fcc Al, -1% biaxial strain in the (110) plane by PBEsol (remark: doubtful: the k-mesh, or the interpolation on it, may be too coarse) -> ΔE vs. the undeformed cell 0.582 meV atom⁻¹, mean in-plane normal stress in the tension-positive convention -0.960 GPa
C15 TaV2 [Fd-3m] by r²SCAN -> average volume per atom 15.0 Å^3/atom; vs lab value: volume = 15.29 Å³/atom (diffraction)
Ni2YSi2 [I4/mmm] by rSCAN -> DOS near EF (about ±0.2 eV) 0.582 states/eV per atom
IrAl3 [P63/mmc], -3% biaxial strain in the (0001) plane by RPBE -> DOS near EF (about ±0.2 eV) 0.234 states/eV per atom, ΔE vs. the undeformed cell 38.80 meV atom⁻¹, mean in-plane normal stress in the tension-positive convention -13.95 GPa
Ga2AlP2As [I-4m2] by PET-OMAD-S (machine-learned potential) -> lowest optical phonon frequency at Γ (imaginary shown as negative) 79.72 1/cm, directionally averaged lattice thermal conductivity κL at room temperature 24.88 W/(m K), 300 K lattice thermal conductivity (LTC) transverse to the c axis 27.89 W/(m K), direction-averaged lattice contribution to the thermal conductivity at room temperature with every element isotopically pure 25.23 W/(m K)
hexagonal GaInO3 [P63/mmc] by PBEsol (remark: doubtful) -> 300 K lattice thermal conductivity (LTC) transverse to the c axis 22.64 W/(m K)
TaNbC2 [P-6m2] by r²SCAN -> lowest optical phonon frequency at Γ (imaginary shown as negative) 98.33 1/cm
Heusler AlNi2Ti by SevenNet-0 (machine-learned potential) -> average volume per atom 12.8 Å^3/atom